Calculated properties

formula, space group, system, method, remark, result, measured
AlAg2Pt2As, No. 99, (100)-plane biaxial strain: +0.5%, revPBE, -, density of states within about 0.2 eV of the Fermi level 0.542 states/eV per atom, -
Na2CdSn, P63/mmc, -, MACE-MPA-0 (machine-learned potential), without LO-TO splitting, highest zone-center phonon frequency 166 cm⁻¹, -
Zn3Cd4SeTe6, No. 160, -, Stillinger-Weber (force field), without LO-TO splitting, highest zone-center phonon frequency 270 cm⁻¹, -
tellurium, No. 154, at p = 4 GPa, GGA-PBEsol, -, density 7.285 g/cm³; mean distance to the nearest neighbour 2.908 Å; shortest distance from Te to another atom 2.908 Å, "Te (hexagonal-rhombohedral, metallic, P3121) at ambient pressure: density 6.24 g/cm³"
Mg2Cd2SSeTe2, Pmm2, -0.5% biaxial strain in the (001) plane, r²SCAN, doubtful, hole mass (harmonic mean over directions) 0.371 m_e, -
BiAg6SbSe6, No. 146, +1.5% [11-20]/[1-100] shear strain, HSE06@PBE, -, calculated band gap 1.38 eV, -
CoSnN2, P3m1, -, PET-OMat-S (machine-learned potential), -, shear modulus (Hill average) 30.84 GPa; Young's modulus (Hill average) 84.83 GPa; elastic constant C11 175.8 GPa; elastic constant C12 72.46 GPa; elastic constant C13 78.85 GPa; elastic constant C33 215.0 GPa, -
SnCs4S4, No. 215, +0.75% uniaxial deformation along [110], PET-MAD-S 1.6 (machine-learned potential), -, "energy relative to the unstrained cell 0.103 meV/atom; uniaxial stress, positive in tension 0.136 GPa", -
AlLuSc2O6, No. 187, at p = 3 GPa, r2SCAN0, -, calculated band gap 6.39 eV, -
CuCoRu2, No. 47, -, GGA-PBE, doubtful, density of states within about 0.2 eV of the Fermi level 1.367 states/eV per atom; mean Fermi velocity 2.989 10⁵ m/s, -
WZ indium(III) phosphide, -, -, LAK, -, volume 26.7 Å³ per atom, InP (F-43m): volume 25.27 Å³/atom (diffraction)
Zr2Ge2PCl, No. 99, -, GGA-PBEsol, doubtful, density of states within about 0.2 eV of the Fermi level 0.194 states/eV per atom, -
kesterite copper zinc tin sulfide, -, -, MACE-MPA-0 (machine-learned potential), -, volume 20.4 Å³ per atom, "volume 20.02 Å³/atom (293 K, diffraction)"
scandium monotelluride, No. 194, -, GGA-PBEsol, -, lattice constant a 4.066 Å; lattice constant c 13.64 Å; density 5.869 g/cm³; mean distance to the nearest neighbour 2.877 Å, "a = 4.097, c = 13.602 Å (293 K, diffraction); ScTe (hexagonal, P63/mmc): density 5.65 g/cm³ (298 K)"
GeSn5O6, No. 8, -, GGA-PBE, -, volume 18.3 Å³ per atom, -
ScNbO4, P-4m2, -, rSCAN, -, calculated band gap 2.26 eV, "ScNbO4 (monoclinic wolframite-type, P2/c): band gap 4.8 eV (powder, UV-vis diffuse reflectance)"
antimony(III) iodide, -, "two-dimensional crystal, in-plane strain: -0.8%, biaxial", HSE06@PBE, -, electron affinity 3.68 eV, -
Ga3AlO6, No. 8, "(010) in-plane biaxial strain of +2%, no out-of-plane cell relaxation", GFN1-xTB (tight binding), -, "energy relative to the unstrained cell 7.571 meV/atom; mean in-plane stress, positive in tension 5.214 GPa", -
BiTlI4, No. 65, -, revPBE+D3(BJ), without LO-TO splitting, highest zone-center phonon frequency 125 cm⁻¹, -
GeSiO4, No. 150, +1% uniaxial deformation along [0001], PET-MAD-S 1.6+D3(BJ) (machine-learned potential), -, "energy relative to the unstrained cell 0.988 meV/atom; uniaxial stress, positive in tension 1.908 GPa", -
Ga2Ni6Er3, No. 229, -, GGA-PBE, -, lattice constant a 8.834 Å, -
InAuS2, No. 156, -, GGA-PBE, -, density of states within about 0.2 eV of the Fermi level 0.194 states/eV per atom; mean Fermi velocity 3.822 10⁵ m/s, -
AlIn2Sb2As, No. 156, -, GGA-PBEsol, -, formation energy -0.13 eV per atom, -
Ti2CaBaO6, No. 123, at the lattice parameters of BaCaHf2O6, r²SCAN, doubtful, mean electron effective mass 0.71 electron masses, -
Ga3InTe4, No. 156, -2% uniaxial deformation along [1-100], PBE+D3(BJ), -, volume 30.8 Å³ per atom, -
GaInS2, No. 187, +3% uniaxial deformation along [0001], PBE+D3(BJ), -, lowest optical phonon at the zone centre (negative if imaginary) 23.66 cm⁻¹, -
In2Ga3AuAs6, P3m1, -, DFT-LDA, -, density 6.237 g/cm³; mean distance to the nearest neighbour 2.472 Å; lattice constant a 4.077 Å; lattice constant c 20.07 Å; mean distance from the As site to its 4 nearest neighbours 2.502 Å, -
TaTiO4, No. 115, at p = 4 GPa, RPBE, -, volume 10.6 Å³ per atom, -
thorium monosilicide, No. 194, -3% uniaxial deformation along [0001], DFT-LDA, -, "mean Fermi velocity 2.429 10⁵ m/s; uniaxial stress, positive in tension -6.075 GPa", -
AlGa3In2N6, No. 6, -, HSE06@PBE, -, calculated band gap 1.59 eV, -
Zn3Ag3Ge2, No. 25, -, PET-OMat-S (machine-learned potential), -, lowest optical phonon at the zone centre (negative if imaginary) 48.07 cm⁻¹, -
NbTi2N3, No. 71, -, GGA-PBEsol, -, density of states within about 0.2 eV of the Fermi level 0.406 states/eV per atom, -